DFT results

| compound | space group | case | method | remark | theoretical electronic band gap [eV] | experimental value |
|---|---|---|---|---|---|---|
| YCuNiP2 | I-4m2, No. 119 | at the lattice parameters of CaCuNiP2 | optB88-vdW | - | 0.00 | - |
| YCuHfS4 | Imma, No. 74 | at the lattice parameters of ScCuHfS4 | PBE0+SOC | - | 1.40 | - |
| H2SeCl | P1 | at 2 GPa | optB86b-vdW | - | 2.45 | - |
| Ba3As2P4N8O6 | P-1, No. 2 | -1.2% strain applied along the [001] axis | HSE | - | 5.38 | - |
| Pt2Co5NiGe4 | Fmm2, No. 42 | - | HSE | doubtful: the cell isn't fully relaxed | 0.00 | - |
| half-Heusler CuMgBi | - | pressure: 3 GPa | HSE | - | 0.00 | - |
| Fe3GaSi2 | P6/mmm, No. 191 | biaxial ε∥ = +1.6%, (0001) plane | HSE | - | 0.00 | - |
| Sr2YAgF8 | I4/mmm, No. 139 | - | HSE | - | 5.40 | - |
| CsBrF2 | R-3m, No. 166 | under biaxial strain of +1.5% in the (0001) plane, other dimensions fixed | HSE | - | 4.77 | - |
| CoI3 | R-3, No. 148 | pressure: 6 GPa | HSE | - | 1.04 | - |
| ZnS | P6_3mc, No. 186 | - | CAM-B3LYP | - | 6.00 | ZnS (sphalerite, F-43m): band gap = 3.6 eV (at Γ) |
| PbZn3Se3Te | R3m, No. 160 | - | HSE | - | 0.69 | - |
| Ru5Rh3 | Amm2 | - | HSE | - | 0.00 | - |
| Ni2AuGa | P4/mmm, No. 123 | - | OFR2 | - | 0.00 | - |
| SrZn2Al2 | I4/mmm, No. 139 | - | HSE | - | 0.00 | - |
| Sc2AlN3 | I4/mmm | - | QSGW | - | 1.80 | - |
| In2Ga3P3Bi2 | R3m, No. 160 | at the lattice parameters of In2Ga3As3Bi2 | HSE | - | 0.00 | - |
| ordered Cs0.5K0.5LiTe | P4mm, No. 99 | - | DD-RSH-CAM | - | 3.48 | - |
| SrCuIn3 | I4mm, No. 107 | - | HSE | - | 0.00 | - |
| ordered InSe0.25S0.75 | Cm, No. 8 | biaxial ε∥ = +1%, (100) plane | r2SCAN50 | - | 3.47 | - |
| ordered ZnS0.75Se0.25 | Pmm2, No. 25 | - | PBEsol+D3(BJ)+U | - | 2.07 | - |
| Zn3Au4Sn | Im-3m, No. 229 | - | HSE | - | 0.00 | - |
| Cs4ZnP2 | R-3m | - | HISS+SOC | - | 1.71 | - |
| RhCu2Al4 | Cmmm, No. 65 | - | HSE12s+SOC | - | 0.00 | - |
| In3GaN4 | P3m1 | - | HSE | - | 0.99 | - |
| TiS2 | Pca2_1, No. 29 | at the lattice parameters of HfS2 | PBEsol+DMFT | - | 0.54 | unstrained TiS2 (P-3m1): band gap = 0.2 eV (approximate, degenerate semiconductor) |
| PbCdSn2Sb4 | I-4 | +1.6% biaxial strain in the (001) plane, other dimensions held | HSE | - | 0.00 | - |
| La3NbO7 | Cmcm, No. 63 | - | B3LYP | - | 4.76 | La3NbO7 (phase not stated): band gap = 3.9 eV (powder) |
| KHI2 | I4/mcm, No. 140 | - | HSE | - | 4.75 | - |
| ordered ZnS0.25Se0.25Te0.5 | Pmm2, No. 25 | - | HSE | - | 0.00 | - |
| tetragonal YNbO4 | I41/a | +1.5% uniaxial strain along [001], other dimensions held | optB86b-vdW | - | 3.90 | unstrained YNbO4 (C2/c): band gap = 4.1 eV (powder, absorption edge and luminescence excitation) |
| hexagonal diamond Si | P6_3/mmc, No. 194 | biaxial ε∥ = +1.5%, (10-10) plane | B3LYP | - | 1.50 | unstrained Si (4-layer polytype, P63/mmc): band gap = 1.2 eV (optical transmission) |